Calculated properties

* InP [P-6m2]: DFT (PBEsol) DOS within ~0.2 eV of EF 0.477 states/eV per atom, average Fermi velocity 8.827 10⁵ m/s, G_Hill 25.49 GPa, Young's modulus E in the Hill approximation 68.26 GPa, total-energy difference E − E_R-3m 245.1 meV per atom [measured: InP (F-43m): shear modulus 34.3 GPa (isotropic average of measured elastic constants), Young's modulus 89 GPa]
* Cu₃CTe [Pmmm]: optB88-vdW DOS within ~0.2 eV of EF 0.685 states/eV per atom
* Lu6AuCd [Pm-3]: DFT (LDA) DOS within ~0.2 eV of EF 1.376 states/eV per atom
* BiVO₃ [R3m]: DFT (PBEsol) DOS within ~0.2 eV of EF 0.617 states/eV per atom, spin polarisation in the vicinity of the Fermi level 92.92 %, largest atomic spin magnetic moment 1.711 Bohr magnetons
* TaWS₄, 2D sheet, +1.5% in-plane uniaxial strain perpendicular to the shortest lattice vector, other dimensions fixed: DFT (PBEsol) DOS within ~0.2 eV of EF 0.397 states/eV per atom, E(ε) − E(0) 2.737 meV per atom, uniaxial membrane stress (negative in compression) 1.962 N/m
* CrB-type CaSi [Cmcm]: DFT (LDA) DOS within ~0.2 eV of EF 0.470 states/eV per atom
* orthorhombic NiGe [Pnma]: TPSS DOS within ~0.2 eV of EF 0.319 states/eV per atom
* HfZrSe₂Te₂, 2D sheet: DFT (PBE) DOS within ~0.2 eV of EF 0.160 states/eV per atom